Calculated properties

DFT-PBEsol gives Ag2CaSe2 (space group I4/mmm) a calculated band gap of 0.15 eV.
PBEsol+D3(BJ) gives SrHN (space group I4mm) a calculated band gap of 1.69 eV.
WC predicts that VFe3 (space group Pm-3m) (remark: doubtful; without LO-TO splitting) has an ω_max(Γ) of 341 cm^-1.
DFT-r2SCAN gives BaSrCdTeO6 (space group Cm) (on the lattice of BaSrZnTeO6) a lowest zone-centre optic mode frequency (negative when imaginary) of 20.07 cm^-1, an average high-frequency dielectric constant of 3.940 and an isotropically averaged refractive index n(λ → ∞) of 1.985.
PET-MAD-S 1.6 (machine-learned potential) gives rock-salt InAs (space group Fm-3m) a V/N of 23.0 Å^3/atom. Measurements on InAs (F-43m) find a volume of 27.79 Å³/atom (diffraction).
DFT-r2SCAN predicts that Nb3Ti (space group Fm-3m) (lattice fixed to that of TiW3) has an average nearest-neighbor distance ⟨dNN⟩ of 2.740 Å and a mean bond length between the Nb site and its 8 nearest neighbours of 2.740 Å.
SevenNet-0 (machine-learned potential) predicts that Bi2ZnK2Cs2 (space group R-3m) has a lowest zone-centre optic mode frequency (negative when imaginary) of 21.69 cm^-1.
r2SCAN+rVV10 predicts that AlCu2Ag (space group P4/mmm) has a V/N of 13.5 Å^3/atom.
DFT-r2SCAN gives La2Rb2SSe3 (space group P3m1) a lowest zone-centre optic mode frequency (negative when imaginary) of 32.59 cm^-1, an average high-frequency dielectric constant of 4.627, an isotropically averaged refractive index n(λ → ∞) of 2.151 and a linear birefringence (e-ray index minus o-ray index) of -0.252.
PET-OMat-S (machine-learned potential) predicts that ZnMoNb2 (space group P4/mmm) ([110] axis strained uniaxially by -1.5%) (remark: without LO-TO splitting) has an ω_max(Γ) of 239 cm^-1.
DFT-r2SCAN predicts that CdAgCsSe2 (space group Cmme) has a formation energy per atom of -0.85 eV atom⁻¹.
r2SCAN-L predicts that CaCu2In (space group Fm-3m) has a density of electronic states g(E) within roughly 0.2 eV on either side of the Fermi level of 0.461 states/eV per atom and an average electron speed at the Fermi level of 7.449 10⁵ m/s.
PET-OMAD-S (machine-learned potential) predicts that Ti3Pt2Ga (space group P4/mmm) has a lowest zone-centre optic mode frequency (negative when imaginary) of 65.63 cm^-1.
DFT-PBEsol predicts that PdNiGe (space group P4/nmm) (-0.5% uniaxial strain along [001]) has a (ρλ)_c of 30.38 10⁻¹⁶ Ω m², an E_strained − E_unstrained of 0.216 meV/atom and a tension-positive uniaxial stress of -1.097 GPa.
DFT (LDA) gives Al4InSb5 (space group I-4m2) (under biaxial strain of -2.4% in the (001) plane, other dimensions fixed) an E_strained − E_unstrained of 13.73 meV/atom and a direction-averaged in-plane stress σip (positive for tension) of -3.293 GPa.
DFT-r2SCAN predicts that GaCo4Fe3 (space group P4/mmm) has a density of electronic states g(E) within roughly 0.2 eV on either side of the Fermi level of 0.173 states/eV per atom, a spin polarization ratio near the Fermi energy of 72.09 % and a max. atomic spin moment ms of 3.079 μ_B.
r2SCAN+SOC gives PtRhRuMo (space group Pmmm) a density of electronic states g(E) within roughly 0.2 eV on either side of the Fermi level of 0.900 states/eV per atom and an average electron speed at the Fermi level of 4.011 10⁵ m/s.
r2SCANh predicts that Ga2CdSe2Te2 (space group C2) (lattice fixed to that of MgGa2Se2Te2) has a calculated band gap of 2.04 eV.
DFT (LDA) predicts that Cu4RhW (space group F-43m) has a formation energy per atom of 0.12 eV atom⁻¹.
AM05 predicts that PbAg2SrCl6 (space group R-3) (remark: doubtful: it includes the strain energy of another functional's geometry) has a formation energy per atom of -1.19 eV atom⁻¹.
DFT-HSE06 predicts that indium(I) selenide (space group P-3m1) (lattice fixed to that of In2Te) (remark: without LO-TO splitting) has an ω_max(Γ) of 93 cm^-1.
optB88-vdW predicts that Ca2SCl2 (space group P-3m1) (remark: without LO-TO splitting) has an ω_max(Γ) of 295 cm^-1.
DFT-r2SCAN predicts that Al3As2Sb (space group P3m1) (remark: without LO-TO splitting) has an ω_max(Γ) of 374 cm^-1.
DFT-PBEsol predicts that ScRu2Si2 (space group I4/mmm) (remark: doubtful: it relaxed to a cell whose proportions differ from the given one's by over 8%) has a density of electronic states g(E) within roughly 0.4 eV on either side of the Fermi level of 0.519 states/eV per atom and a highest Γ-point phonon frequency of the simulation cell of 460.4 cm^-1.
DFT-PBEsol predicts that Be2Li2PAs (space group P-6m2) has a V/N of 14.4 Å^3/atom.
DFT-r2SCAN predicts that Sc2MgSe (space group R-3m) has a product of resistivity and electron mean free path in the ab plane of 16.98 10⁻¹⁶ Ω m² and a (ρλ)_c of 15.87 10⁻¹⁶ Ω m².
DFT-PBEsol gives Ag2MgSiTe4 (space group I-42m) (under biaxial strain of -3% in the (100) plane, other dimensions fixed) (remark: without LO-TO splitting) an ω_max(Γ) of 365 cm^-1.
MACE-MPA-0+D3(BJ) (machine-learned potential) predicts that wolframite-type gallium tantalate (under biaxial strain of +2.4% in the (001) plane) has a lowest zone-centre optic mode frequency (negative when imaginary) of 98.31 cm^-1.
DFT-r2SCAN predicts that AuBe5-type Cu5Zr has an electron-phonon coupling strength λ of 0.481 and an electron mean free path at room temperature of 3.600 nm.
DFT-HSE06 gives aluminum antimonate (space group P2_1) a lowest zone-centre optic mode frequency (negative when imaginary) of -38.10 cm^-1.
DFT-PBEsol gives BiGaS3 (space group P2_1/m) a vt (polycrystal) of 1.844 km s⁻¹ and a Debye characteristic temperature from elastic data of 214.7 K.
DFT-HSE06 predicts that Sn4PtPd (space group P4/mmm) has a formation energy per atom of -0.48 eV atom⁻¹.